DFT results

Ba2OP2Sr2(100) surface (space group No. 139), 9.6 Å thick layer by HSE06 => theoretical direct band gap 1.111 eV
AlFe3 (space group No. 123), Ru-for-Fe substitution (Ru_Fe) (next to 2 Al and 12 Fe), 1-in-24 replacement by PBEsol => substitution energy E_sub 0.7 eV
Al2C4TaTi5 (space group No. 164), neutral Ti monovacancy (V_Ti) (site 1 of 3), 48 atoms per supercell, pure elements as reference by r²SCAN => ΔE_f 5.1 eV
B2 TiRu (space group Pm-3m), Ni substituting for Ti, 1 in 16 by r²SCAN+rVV10 => N(E) within ~0.4 eV of E_F 0.355 states/eV per atom, near-E_F spin polarization -20.57 %, total spin magnetic moment of the cell 2.201 μ_B, largest single-site spin moment (m_max) 1.054 μ_B
AlInPSb (space group No. 25) by AM05 => theoretical widest band gap in the vicinity of the Fermi level 0.226 eV, theoretical E_gap (HOMO-LUMO) 0.226 eV
Ag5Cu, (010)-oriented film, thickness ≈ 8 Å, indexed as {11-20} in the underlying hexagonal cell, Cd substituted for the outermost Ag by PBEsol => average nearest-neighbor distance ⟨d_NN⟩ 2.681 angstrom, thickness between the outermost atoms 7.354 angstrom, nearest-neighbour separation between a substitutional atom and the host film 2.751 angstrom
B3LiN6Sr4 (space group No. 229) by PBEsol => volume 14 A^3/atom [expt.: volume = 14.80 Å³/atom (diffraction)]
BaP2Sb (space group No. 12) by MACE-MPA-0 (machine-learned potential) => VRH shear modulus G 15.64 GPa, aggregate Young's modulus Y (VRH) 40.29 GPa, highest Gamma-point phonon wavenumber of the calculated cell 307.2 cm^-1, Poisson's ratio (Hill) 0.288, longitudinal sound speed in the polycrystalline material 3.335 km/s, transverse acoustic velocity v_T in polycrystalline form 1.821 km/s
ErFS(100) surface (space group No. 129), 3.7 Å thick layer by v2-sregTM (remark: not the ground state) => theoretical band gap 0.7 eV
NbRu4Ti3 (space group No. 123), neutral B interstitial (B_i), 32 atoms per supercell by TM => N(E) within ~0.4 eV of E_F 0.399 states/eV per atom
Ni2Si(111) surface (space group No. 225), 15.2 Å thick layer by HSE06 (remark: doubtful: it includes the strain energy of another functional's geometry) => surface energy σ 1.3 J/m2
Bi2BrS4Sc (space group No. 12), neutral S-on-Br antisite (S_Br), 48 atoms per supercell by DD-r²SCANH => theoretical widest band gap in the vicinity of the Fermi level 1.697 eV, theoretical E_gap (HOMO-LUMO) 1.697 eV, total spin magnetic moment of the cell 1 μ_B
fcc Ir, Hf at a substitutional site (Hf_Ir), 1-in-27 replacement by PBEsol => N(E) within ~0.4 eV of E_F 0.891 states/eV per atom
As4PSn5 (space group No. 139) by BEEF-vdW (remark: doubtful: it includes the strain energy of another functional's geometry) => heat of formation 0.0 eV per atom
InMg2Ru(0001) surface (space group No. 194), 12.5 Å thick layer by HSE06 => theoretical band gap 0.0 eV
AsIn4N2P (space group No. 111) by HSE06 => theoretical E_gap (HOMO-LUMO) 0.056 eV
Bi2Sb4Se3Te6 (space group No. 1), As-for-Se substitution (As_Se) (next to 1 Bi and 5 Sb), 1-in-6 replacement by r²SCAN+D3(BJ) => theoretical widest band gap in the vicinity of the Fermi level 0.255 eV, theoretical E_gap (HOMO-LUMO) 0.000 eV
NiAs-type AlP (space group No. 194), In-for-Al substitution (In_Al), 1-in-18 replacement by r²SCAN => N(E) within ~0.4 eV of E_F 0.172 states/eV per atom
Ag4Al5 (space group I4/mmm) by HSE06 => theoretical band gap 0.0 eV
La4Sn3Y (space group No. 140) by vdW-DF => N(E) within ~0.4 eV of E_F 1.118 states/eV per atom
CuScSe2, (110)-oriented film, thickness ≈ 11 Å, indices referred to the ordered cell by HSEsol => theoretical direct band gap 2.045 eV
Zr2Pt3Se10 (space group C2/m), sheet, 1 layer by HSEsol+SOC => IP 5.7 eV
α-AuTi(100) surface, 5.0 Å thick layer by PBEsol => theoretical band gap 0.0 eV
Cr6MgP4 (space group No. 187), neutral Cr monovacancy (V_Cr) (4-fold site), 33 atoms per supercell by r²SCAN (remark: doubtful: it relaxed to a cell whose proportions differ from the given one's by over 8%) => N(E) within ~0.4 eV of E_F 0.527 states/eV per atom, near-E_F spin polarization 9.38 %, total spin magnetic moment of the cell 25.07 μ_B, largest single-site spin moment (m_max) 2.300 μ_B
Fe3Pt3V2 (space group No. 47) by BEEF-vdW (remark: doubtful) => N(E) within ~0.4 eV of E_F 0.757 states/eV per atom, near-E_F spin polarization -78.30 %, largest single-site spin moment (m_max) 2.613 μ_B
LaBiAl2O6 (space group Imm2), Ti substituting for Bi, 1 in 4 by PBEsol => substitution energy E_sub -2.5 eV
CrHf2N3 (space group No. 71) by PBEsol => lowest ω_opt(Γ) (< 0 if imaginary) 135.2 cm^-1
ReTe4W (space group No. 2) by r²SCAN+D3(BJ) => lattice parameter along the a axis 7.054 angstrom, b-axis lattice constant 7.125 angstrom, unit cell dimension c 7.450 angstrom, density 9.393 g/cc, average nearest-neighbor distance ⟨d_NN⟩ 2.691 angstrom, average spacing between neighboring layers 7.068 angstrom
SrCuGaN (space group P4/nmm) by PBEsol => heat of formation -0.5 eV per atom
Ca3VN3 (space group Cmcm), Cd substituting for V, 1 in 4 by r²SCAN+rVV10 => substitution energy E_sub 4.3 eV
AgCu4IrNi (space group No. 8) by PBEsol => heat of formation 0.2 eV per atom
InCl3 (space group C2/m) by r²SCAN+D3(BJ) => theoretical band gap 4.1 eV